BaAl2Ga2O7 (space group No. 176), P = 1.5 GPa / HSE06 / average volume per atom 12.1 A^3/atom
HfTiVS6 (space group No. 149) / rev-vdW-DF2 / average volume per atom 19.2 A^3/atom
InSbTe2 (space group Fd-3m) / PBEsol / average volume per atom 30.8 A^3/atom
Al3B4N7 (space group R3m) / PET-MAD-S 1.6 (machine-learned potential) / average volume per atom 7.8 A^3/atom
HfSn3S6Se2 (space group No. 156), biaxially strained by -3% in the (10-10) plane / HSE06+D3 / average volume per atom 23.0 A^3/atom
RhNiAg2Al4 (space group No. 44) / PBEsol / average volume per atom 14.1 A^3/atom
ZnCu2Al2Se6 (space group No. 1) / PET-OMat-S (machine-learned potential) / average volume per atom 23.4 A^3/atom
Zr5Cd2C3 (space group No. 166) / PBEsol / average volume per atom 16.8 A^3/atom
Cu6SiGe (space group Pmm2), -1% uniaxial strain along [100] / MACE-MPA-0 (machine-learned potential) / average volume per atom 12.4 A^3/atom
TiSe3 (space group Cmcm) / r2SCAN+D3(BJ) / average volume per atom 21.8 A^3/atom
AuIn2 (space group Pnma) / r2SCAN / average volume per atom 22.5 A^3/atom [experiment: AuIn2 (Fm-3m): volume = 22.91 Å³/atom (diffraction)]
C4H5N3O2 (space group No. 1), P = 6 GPa / rVV10 / average volume per atom 7.7 A^3/atom [experiment: C4H5N3O2 (P1) at ambient pressure: volume = 9.69 Å³/atom (105 K, diffraction)]
NpAl3 (space group No. 221), +1.5% uniaxial strain parallel to [110] / SCAN+rVV10 (remark: not the ground state) / average volume per atom 18.8 A^3/atom
Pb5Se4Te (space group P3m1) / PBEsol / average volume per atom 36.4 A^3/atom
CaRuCuSi2 (space group No. 119), biaxially strained by -0.5% in the (001) plane / PBEsol / average volume per atom 15.9 A^3/atom
K2LiBi (space group No. 63) / PBEsol / average volume per atom 36.4 A^3/atom
Y3Pd2In3 (space group No. 189) / PET-MAD-S 1.6 (machine-learned potential) / average volume per atom 23.4 A^3/atom
Ta3ZnN (space group No. 63), P = 6 GPa / PBEsol / average volume per atom 13.6 A^3/atom
Li2SnI4 (space group No. 1), P1-type order, 62% pairs of dissimilar atoms / PBEsol / average volume per atom 32.8 A^3/atom
high-pressure clinoenstatite (magnesium metasilicate) (space group No. 15) / CHGNet 0.3.0 (machine-learned potential) / average volume per atom 10.4 A^3/atom [experiment: MgSiO3 (Pbca): volume = 10.41 Å³/atom (diffraction)]
B20 CoSi (space group P213), +1% uniaxial strain along [111] / PBEsol / average volume per atom 10.6 A^3/atom
Li7Nb12O24 (space group P-1) / r2SCAN / average volume per atom 10.9 A^3/atom
Co3AgAl4 (space group No. 123), P = 3 GPa / PET-MAD-S 1.6 (machine-learned potential) / average volume per atom 12.2 A^3/atom
V2MoPb (space group Ama2) / PBEsol / average volume per atom 15.7 A^3/atom
Ti7Te (space group No. 225), P = 12 GPa / BEEF-vdW / average volume per atom 16.0 A^3/atom
ordered Hf0.5Ti0.5MoSi2 (space group No. 25), P = 6 GPa / r2SCAN / average volume per atom 14.8 A^3/atom
C13H11Br2N2Sb (space group No. 8) / HSE06 / average volume per atom 14.9 A^3/atom [experiment: volume = 12.23 Å³/atom (120 K, diffraction)]
SnHgZn2S4 (space group I-42m), -1% biaxial strain in the (001) plane / HSE06 / average volume per atom 24.2 A^3/atom
WRh3 (space group No. 194) / mBEEF / average volume per atom 13.7 A^3/atom [experiment: volume = 14.00 Å³/atom (diffraction)]
ordered PbCdS1.5Se0.5 (space group No. 160) / PBEsol / average volume per atom 23.2 A^3/atom
Cu3AsS4 (space group No. 215) / PBEsol / average volume per atom 17.9 A^3/atom [experiment: Cu3AsS4 (Pmn21): volume = 18.46 Å³/atom (diffraction)]
β-magnesium molybdate (space group No. 12), biaxially strained by -2.25% in the (001) plane / r2SCAN / average volume per atom 12.9 A^3/atom [experiment: unstrained MgMoO4 (C2/m): volume = 13.23 Å³/atom (293 K, diffraction)]